Calculated properties

rhombohedral NaLiBi₂O₆ [R3, rhombohedral], in the NaLiNb₂O₆ lattice by PBEsol → calculated band gap 1.58 eV
WZ indium phosphide, external pressure of 0.5 GPa by rSCAN → volume 25.4 Å³/atom; vs observed: InP (F-43m) at ambient pressure: volume = 25.27 Å³/atom (diffraction)
MoSeTe, sheet, +3% biaxial strain in its plane by PBE (remark: without LO-TO splitting) → top optical phonon 307 cm-1
tetragonal gold(I) chloride [P4₂/ncm, tetragonal] by vdW-DF-C09 (remark: doubtful) → mean electron mass 0.82 m_e